Computed values

fluorite SrF2 by DFT-LDA -> lattice constant a 5.676 Å; vs observed: a = 5.8 Å (cubic, 300 K)
Ba2HfZrO6 (P4/mmm), potassium atom occupying a barium lattice site, 25% K substitution by DFT (PBEsol) -> lattice constant a 5.896 Å, c 4.169 Å, average bond length at the dopant site (12 nearest neighbors) 2.986 Å, per-atom volume change ΔV/V0 -0.255 %
cubic antiperovskite Na3OCl, phosphorus atom occupying an oxygen lattice site, 25% P substitution by DFT (PBEsol) -> lattice constant a 4.706 Å, average bond length at the dopant site (6 nearest neighbors) 2.573 Å, per-atom volume change ΔV/V0 15.70 %
Hf2ZrNb2S10, Sb substituting for S (site 6 of 10) in a sheet, 10% Sb by DFT (PBEsol) -> lattice constant a 3.469 Å, length of lattice vector b 30.27 Å, thickness d from the bottommost to the topmost atom 3.562 Å, average bond length at the dopant site (3 nearest neighbors) 2.939 Å, relative change in area per atom -0.488 %
willemite-II Si3N4, antimony atom occupying a silicon lattice site, 1/12 substitution by DFT (PBEsol) -> lattice constant a 6.564 Å, average bond length at the dopant site (4 nearest neighbors) 2.083 Å, per-atom volume change ΔV/V0 5.041 %
MgZnW2O8 (P2), chlorine atom occupying an oxygen lattice site (site 2 of 4), 1/16 substitution by DFT (PBE) -> lattice constant a 4.864 Å, length of lattice vector b 5.949 Å, c 5.067 Å, average bond length at the dopant site (3 nearest neighbors) 2.466 Å, per-atom volume change ΔV/V0 6.980 %
ordered InAs0.5Sb0.5 (Pmn21) by DFT (PBE) -> lattice constant a 4.527 Å, length of lattice vector b 9.068 Å, c 6.360 Å, density ρ 5.423 g/cc, nearest-neighbor distance averaged over all atoms 2.716 Å, minimum distance between any two atoms 2.673 Å
LiIn (Pm-3m) by DFT (r2SCAN) -> lattice constant a 3.357 Å, density ρ 5.343 g/cc, nearest-neighbor distance averaged over all atoms 2.907 Å, minimum distance between any two atoms 2.907 Å; vs observed: LiIn (Fd-3m): density 5.158 g/cm³ (single crystal, 293 K)
ordered GaP0.8As0.2 (Cm), magnesium atom occupying a gallium lattice site (site 2 of 5), 1/15 substitution by DFT (PBEsol) -> lattice constant a 12.93 Å, length of lattice vector b 3.876 Å, c 9.528 Å, average bond length at the dopant site (4 nearest neighbors) 2.480 Å, per-atom volume change ΔV/V0 1.138 %
Ga4As3N (P-43m), P substituting for As, 1 in 12 by DFT (PBEsol) -> lattice constant a 5.358 Å, average bond length at the dopant site (4 nearest neighbors) 2.354 Å, per-atom volume change ΔV/V0 -0.754 %
Co5Pd2 (C2/m) by DFT (PBE) -> lattice constant a 4.531 Å, length of lattice vector b 2.612 Å, c 14.73 Å, density ρ 9.719 g/cc, nearest-neighbor distance averaged over all atoms 2.499 Å, avg. distance from Pd to its 12 NNs 2.645 Å
marcasite-type NiSb2 by DFT (PBE) -> lattice constant a 5.233 Å, length of lattice vector b 6.365 Å, c 3.889 Å, density ρ 7.749 g/cc, nearest-neighbor distance averaged over all atoms 2.555 Å, minimum distance between any two atoms 2.555 Å; vs observed: a = 5.17, b = 6.31, c = 3.83 Å (on the paper's own axes), density 8 g/cm³ (nisbite, calculated from X-ray cell)